Simulation summary

delta-vanadium pentoxide in C2/c, monoclinic by DFT-LDA -> calculated minimum vertical band gap 1.369 eV [measured: V2O5 (Pmmn): smallest direct gap = 2.3 eV (powder, diffuse reflectance)]
CdGeCO in P3m1, trigonal by PW91 -> electronic DOS in a window of about ±0.2 eV centered on the Fermi energy 0.629 states/eV per atom, avg. Fermi velocity v_F 3.023 10⁵ m/s
PbSnBa2O6 in P4/mmm, tetragonal, at 2.5 GPa by GGA-PBEsol -> lattice parameter a 4.187 Å, unit-cell edge length c 8.383 Å, crystallographic density D_x 7.870 g/cm³, ⟨d_NN⟩ 2.242 Å
B20 CoGe in P213 by GGA-PBEsol -> lattice parameter a 4.575 Å, crystallographic density D_x 9.123 g/cm³, ⟨d_NN⟩ 2.366 Å, shortest Co nearest-neighbor distance 2.366 Å [measured: a = 4.631 Å (cubic B20 (FeSi type), powder, earlier published value); CoGe (Ni3Sn4 type, C2/m): density = 8.24 g/cm³ (pycnometric)]